DFT results

* hexagonal perovskite RbNiCl$_3$: LAK net spin moment 0.40 μB/atom
* GeS, sheet: HSE06@PBE computed lowest direct band-gap energy E$_{dir}$ 2.057 eV
* MoSeTe (P$\bar{6}$m2, #187): PET-MAD-S 1.6+D3(BJ) (machine-learned potential) B$_0$ 38 GPa
* Ni (Fm-3m), no spin: GGA-PBEsol unit-cell parameter a 3.454 Å, mass density 9.460 g/cm3, avg. NN distance r$_{NN}$ 2.442 Å [measured: Ni (fcc, Fm-3m): a = 3.524 Å, density = 8.9 g/cm³ (298 K)]
* ordered NbMoSe$_{2.5}$S$_{0.5}$ (Pm, #6): GFN1-xTB (tight binding) volume per atom 18.8 Å3/atom
* HfVO4 (Pc), +2% biaxial strain in the (001) plane, other dimensions held: GGA-PBEsol avg. NN distance r$_{NN}$ 1.919 Å, shortest V–neighbor distance in the first coordination shell 1.834 Å, longest V bond length in the first coordination shell 2.303 Å
* AuHgPb$_8$ (C222, #21): MACE-MPA-0 (machine-learned potential) formation energy per atom 0.03 eV atom⁻¹
* In$_2$GaAl$_3$P$_6$ (P$\bar{4}$m2, #115), -1% biaxial strain in the (110) plane: PET-OMat-S (machine-learned potential) strain energy E$_s$ 1.554 meV per atom, mean biaxial stress (tension positive) -1.128 GPa
* In (I4/mmm): GGA-PBEsol mass density 7.409 g/cm3, avg. NN distance r$_{NN}$ 3.223 Å, unit-cell parameter a 3.654 Å, lattice constant c 3.854 Å, mean bond length between the In site and its 14 nearest neighbours 3.437 Å [measured: density = 7.31 g/cm³ (A6, 298 K), a = 3.252, c = 4.946 Å (tetragonal, 299 K)]
* Nb3Mo2CN4 (Amm2), +0.75% biaxial strain in the (001) plane: WC density of states N(E) averaged over approximately E$_F$ ± 0.2 eV 0.212 states/eV per atom, strain energy E$_s$ 2.934 meV per atom, mean biaxial stress (tension positive) 5.827 GPa
* α-BiB$_3$O$_6$, +1.5% biaxial strain in the (100) plane: GGA-PBE volume per atom 12.7 Å3/atom [measured: unstrained BiB3O6 (C2): volume = 11.13 Å³/atom (diffraction)]
* B20 CoGe, at 20 GPa: SevenNet-0 (machine-learned potential) lowest optical phonon frequency at Γ (imaginary shown as negative) 126.5 1/cm
* LaYSc2O6 (Fm-3m), on the lattice of LaYAl2O6: GGA-PBEsol avg. NN distance r$_{NN}$ 2.018 Å, mean bond length between the Sc site and its 6 nearest neighbours 1.863 Å
* orthorhombic Ag2SO4 (Fddd): PBE+D3 effective mass of electrons 0.46 m_0
* ordered GaP$_{0.75}$As$_{0.25}$ (Amm2, #38): HSE06@PBE computed band gap E$_g$ 2.01 eV [measured: GaP0.75As0.25 (alloy, F-43m): band gap = 2.12 eV (300 K, indirect, single-crystal epitaxial film, optical measurement)]
* SnSSe, sheet, +0.75% uniaxial strain in its plane, at right angles to a shortest lattice vector: GGA-PBE strain energy E$_s$ 0.345 meV per atom, in-plane uniaxial stress (+ tensile, − compressive) 0.445 N/m
* MgSc2O4 (I4/mmm), on the lattice of MgY2O4: r²SCAN avg. NN distance r$_{NN}$ 1.947 Å, Sc-site bond distance averaged over the first neighbor shell 1.996 Å
* hcp Zn (P6$_3$/mmc, #194): GGA-PBEsol density of states N(E) averaged over approximately E$_F$ ± 0.2 eV 0.184 states/eV per atom, ⟨v$_F$⟩ 14.35 10⁵ m/s, melting temperature 686.3 K [measured: melting point = 693 K (CRC Handbook value)]
* Mg$_2$TiSiO$_6$ (R3, #146): GGA-PBEsol formation energy per atom -2.95 eV atom⁻¹
* ordered Si$_{0.5}$Ge$_{0.5}$C (P$\bar{6}$m2, #187), -1.5% biaxial strain in the (10-10) plane: rev-vdW-DF2 volume per atom 14.7 Å3/atom
* SnSe2, sheet: PET-OMAD-S (machine-learned potential) mean in-plane stiffness (2D Young's modulus) 52.39 N/m
* ordered Hf$_{0.25}$Zr$_{0.5}$Ti$_{0.25}$O$_2$ (I$\bar{4}$, #82), +1% biaxial strain in the (110) plane: GGA-PBE volume per atom 11.3 Å3/atom
* ordered MgGe$_{0.5}$Si$_{0.5}$N$_2$ (Pc, #7), -0.8% uniaxial strain along [100]: GGA-PBEsol harmonic average of the effective mass of holes over crystal directions 1.496 m_0, strain energy E$_s$ 0.590 meV per atom, uniaxial normal stress (compression negative) -1.986 GPa
* ordered W$_{0.75}$Mo$_{0.25}$O$_3$ (P4, #75): GGA-PBEsol unit-cell parameter a 5.239 Å, lattice constant c 7.882 Å, mass density 6.443 g/cm3, avg. NN distance r$_{NN}$ 1.827 Å, shortest Mo–neighbor distance in the first coordination shell 1.734 Å, longest Mo bond length in the first coordination shell 1.893 Å
* MnZnOTe (P3m1, #156), -2% biaxial strain in the (0001) plane: CHGNet 0.3.0 (machine-learned potential) (remark: doubtful: it relaxed to a cell whose proportions differ from the given one's by over 8%) strain energy E$_s$ 4.312 meV per atom, mean biaxial stress (tension positive) -1.532 GPa
* LiBaAs (P$\bar{6}$m2, #187), +2.4% biaxial strain in the (0001) plane, other dimensions held: GGA-PBEsol (remark: without LO-TO splitting) highest-frequency Γ mode without LO–TO splitting 326 1/cm
* ordered In$_{0.5}$Ga$_{0.25}$Al$_{0.25}$P (P$\bar{4}$m2, #115), -0.5% biaxial strain in the (001) plane: r²SCAN unit-cell parameter a 3.987 Å, lattice constant c 11.46 Å, mass density 4.103 g/cm3, avg. NN distance r$_{NN}$ 2.420 Å, shortest P–neighbor distance in the first coordination shell 2.382 Å, longest P bond length in the first coordination shell 2.532 Å
* Ti$_2$HfMoSi$_4$ (Pmm2, #25): vdW-DF-cx formation energy per atom -0.43 eV atom⁻¹
* half-Heusler LiMgP, +1% uniaxial strain along [110], other dimensions held: GGA-PBEsol lowest optical phonon frequency at Γ (imaginary shown as negative) 298.6 1/cm, direction-averaged optical dielectric constant 7.039, orientationally averaged refractive index in the long-wavelength limit 2.653
* WMoS4 (P-6m2), +0.5% biaxial strain in the (0001) plane: r2SCAN+rVV10 effective mass of electrons 0.64 m_0
* BaCaMoWO8 (I-4): GGA-PBE (remark: doubtful: it includes the strain energy of another functional's geometry) formation energy per atom -2.59 eV atom⁻¹
* Lu3LaB (Pm-3m): MACE-MPA-0 (machine-learned potential) lowest optical phonon frequency at Γ (imaginary shown as negative) -42.46 1/cm